formula; space group; case; method; K_0 [GPa]; experiment
TaSi3C4; P3m1; -; PET-OMAD-S (machine-learned potential); 210; -
RuGe; Pm-3m; using the RuSi cell parameters; RPBE; 335; -
B2 YMg; Pm-3m; orthorhombic Pmma input geometry; MEAM (force field); 45; bulk modulus = 42 GPa (Voigt average from measured stiffnesses)
Ni5Pt3CoFe3; Pmm2; -; PET-OMat-S (machine-learned potential); 146; -
RuSe2; P-3m1; -; PBE+D3(BJ); 69; -
CsI; P63/mmc; pressurized to 1 GPa; PBE; 13; CsI (cesium chloride, Pm-3m) at ambient pressure: bulk modulus = 12.9 GPa (single crystal, from stiffness constants)
TaK2SbO6; P4/mmm; -; PET-MAD-S 1.6 (machine-learned potential); 177; -
w-BN; P63mc; -; MACE-MPA-0 (machine-learned potential); 401; bulk modulus = 400 GPa (wurtzite, 300 K)
Li6ZnCl8; Fm-3m; -; SevenNet-0 (machine-learned potential); 33; -
MoVLa2N4; P-6m2; -; PET-MAD-S 1.6 (machine-learned potential); 194; -
ordered Sn0.25Si0.25Ge0.5; P-4m2; -; PBEsol; 64; -
Rh2CoPtAl4; Cmmm; -; MACE-MPA-0 (machine-learned potential); 195; -
Sr2RbAsI2; P-6m2; -; PBEsol; 23; -
TaAlCa2O6; P4/mmm; -; LDA; 202; -
Tl3ClBr2; P-6m2; -; PET-MAD-S 1.6 (machine-learned potential); 19; -
CrTi7N8; P-3m1; -; SevenNet-l3i5 (machine-learned potential); 274; -
MgLi6Cl8; Fm-3m; -; LDA; 37; -
AlIn5N6; P3m1; -; PBEsol; 143; -
PtNa2H6; Fm-3m; -; vdW-DF; 24; -
Hf2VCN2; Immm; -; PET-MAD-S 1.6 (machine-learned potential); 243; -
Hf3Ta2Ga3; P63/mcm; -; PET-OMat-S (machine-learned potential); 140; -
B2NP; P3m1; -; PBE; 214; -
purple plague (AuAl2); -; -; PET-OMat-S (machine-learned potential); 79; -
cubic CsGeBr3; Pm-3m; -; PBEsol; 27; -
HgS; P63mc; P63mc starting geometry (form 1); PET-OMat-S (machine-learned potential); 48; HgS (P3221): bulk modulus = 19.4 GPa (powder, high-pressure X-ray diffraction to 20 GPa)
Sr2InVO6; P4/mmm; -; PET-OMAD-S (machine-learned potential); 149; -
TiSiO4; Cmmm; -; PBE; 236; -
ordered Sc0.5In0.5N; R-3m; -; PBE; 179; -
VTi2CN2; C2; C2-ordered; GFN1-xTB (tight binding); 242; -
Ti2HfCN2; P3m1; -; PET-OMat-S (machine-learned potential); 252; -
wurtzite GaAs; -; -; WC; 71; GaAs (zincblende, F-43m): bulk modulus = 74.8 GPa
Fe2TaSc; Fm-3m; -; r2SCAN; 193; -